Q: What does HSEsol give for Ba2ZrS4 (space group I4/mmm)?
A: The total magnetic moment per atom is 0.0 μB per atom.

Q: What does r2SCAN+U give for Ga2CrO5 (space group C2/m)?
A: The enthalpy of formation is -2.1 eV/atom.

Task: estimate the PBEsol+DMFT at 600 K with U = 8.1 eV, paramagnetic result for calcite-type VBO3 (u: 8.1, double counting: following, bands: pbesol, kelvin: 600).
Answer: energy gap from paramagnetic DMFT 2.4 eV, largest dynamically screened local magnetic moment along a single axis in the paramagnetic phase (DMFT) 1.98 μB and max. local √⟨m_z²⟩ (DMFT) 2.14 μB

Task: estimate the r2SCAN+rVV10 result for B2O3 (space group Cc) (remark: without LO-TO splitting).
Answer: ω_max(Γ) 1560 cm-1

Task: estimate the r²SCAN result for Ag2GaBO4 (space group P42/mcm).
Answer: volume per atom 12 A^3/atom

Task: estimate the r²SCAN result for Al2RhO5 (space group C2/c).
Answer: enthalpy of formation -2.4 eV/atom

Q: What does r²SCAN give for Ca4C3 (space group P2/m)?
A: The theoretical density is 2.13 g cm⁻³, the energy above the convex hull of competing phases is 78 meV/atom, the cohesive energy is 4.58 eV/atom and the density of states at the Fermi energy is 0.27 per eV per atom.

Q: What does r2SCAN+rVV10 give for Sn2VO4F (space group P21/c) (remark: the magnetic order is undecided)?
A: The maximum local magnetic moment is 1.53 μB, the saturation magnetisation μ_0M_s is 0.00 T, the magnitude of the spin polarization at the Fermi level is 74 % and the energy of the lowest non-ferromagnetic order relative to the ferromagnetic state is 0.0 meV per magnetic atom.

Task: estimate the r²SCAN result for Mo4Fe3Si5 (space group Amm2).
Answer: volume per atom 12 A^3/atom

Q: What does r2SCAN+rVV10 give for GeSb4S4 (space group P-3m1)?
A: The enthalpy of formation is -0.2 eV/atom.

Q: What does r²SCAN give for TiGa2Sn2 (space group Amm2)?
A: The volume per atom is 21 A^3/atom.

Task: estimate the r2SCAN+rVV10 result for Ba2Zn4Mn2As2Te5 (space group P-3m1).
Answer: modulus of rigidity 21 GPa and Young's modulus (Y) 54 GPa

Q: What does r²SCAN give for Hf2CuSi3 (space group Pnma)?
A: The total magnetic moment per atom is 0.0 μB per atom.

Task: estimate the r²SCAN result for MgZn2O3 (space group Immm).
Answer: calculated smallest direct gap 3.10 eV
In the lab, MgZn2O3 (alloy, P63mc) shows a band gap of 3.99 eV (film, optical transmission).

Q: What does r2SCAN+U give for Ba2MnO4 (space group I4/mmm)?
A: The energy gain of the lowest magnetic state found (collinear or noncollinear) over the trial's own order is 0.0 meV per magnetic atom, the noncollinear stabilization energy with the crystal structure held fixed is 0.0 meV per magnetic atom, the noncollinear stabilization energy relative to the most stable collinear configuration is 0.0 meV per magnetic atom, the stabilisation energy of non-coplanar magnetic order with respect to the lowest-energy planar or collinear order is 0.0 meV per magnetic atom, the energy of the FM state above the lowest magnetic order (collinear or noncollinear) is 27 meV per magnetic atom and the magnetisation with non-collinear order allowed is 0.00 T.

Q: What does r2SCAN+rVV10 give for Nb3SbS6 (space group Amm2)?
A: The volume per atom is 21 A^3/atom.

Q: What does r²SCAN give for Ba2SrAl2N4 (space group Pnna)?
A: The enthalpy of formation is -1.1 eV/atom.

Task: estimate the r2SCAN+DMFT at 600 K with a fixed double counting result for Ba5PbNb2S10 (space group Fmm2) (double counting: fixed, bands: r2scan, kelvin: 600).
Answer: DMFT magnetic-ion character of the band-edge states (lesser of the two edge values, 0 if there is no gap or a broad band defines it) 0.00 %

Q: What does G0W0 with the Bethe-Salpeter equation (from r2SCAN) give for CaBe(CO3)2 (space group C2/c) (remark: estimated for the indirect exciton, with the direct one at 6.12 eV)?
A: The calculated optical energy gap from BSE on top of G0W0 is 5.96 eV.

Task: estimate the r2SCAN+rVV10 result for WSb2Se5 (space group P3).
Answer: total magnetic moment per atom 0.0 μB per atom

Task: estimate the r²SCAN result for Na4RuO4 (space group I4/m).
Answer: theoretical density 3.63 g cm⁻³, energy above the convex hull of competing phases 45 meV/atom and cohesive energy 3.89 eV/atom

Q: What does r²SCAN give for Lu2B4O9 (space group Pc)?
A: The theoretical density is 5.80 g cm⁻³, the energy above the convex hull of competing phases is 47 meV/atom and the cohesive energy is 6.92 eV/atom.

Q: What does HSE06 give for alpha-NbO2?
A: The volume per atom is 12 A^3/atom.
Experimentally, it has a volume of 11.68 Å³/atom (diffraction).

Q: What does r2SCAN+rVV10 give for Zn3O2Se (space group P21/c)?
A: The volume per atom is 15 A^3/atom.